Calculated properties

BP (P-6m2, no. 187), -1% biaxial strain in the (0001) plane; rev-vdW-DF2 (remark: without LO-TO splitting); top optical phonon: 1001 cm⁻¹ [observed: unstrained BP (zinc blende, F-43m): highest zone-centre phonon = 794 cm⁻¹ (300 K, Raman scattering)]
ordered Ge0.125Si0.875 (Pmm2, no. 25), +1.5% shear strain between [100] and [010]; GFN1-xTB (tight binding) (remark: without LO-TO splitting); top optical phonon: 442 cm⁻¹
RbMg2AsSe (I-4m2), -1% biaxial strain in the (001) plane; PBEsol+D3 (remark: without LO-TO splitting); top optical phonon: 330 cm⁻¹
ordered Zn0.5Cd0.5Te (P-4m2, no. 115); PBE (remark: without LO-TO splitting); top optical phonon: 162 cm⁻¹
HfSSe (C2/m, no. 12); PBE+D3(BJ) (remark: without LO-TO splitting); top optical phonon: 310 cm⁻¹
BPS4 (I222, no. 23), +1.2% biaxial strain in the (001) plane; r2SCAN+D3(BJ) (remark: without LO-TO splitting); top optical phonon: 728 cm⁻¹
Bi2OSCl2 (P-4m2, no. 115); PBEsol (remark: without LO-TO splitting); top optical phonon: 362 cm⁻¹
PbAu2 (Fd-3m, no. 227), +1.6% biaxial strain in the (001) plane; r²SCAN (remark: doubtful: the k-mesh, or the interpolation on it, may be too coarse; without LO-TO splitting); top optical phonon: 168 cm⁻¹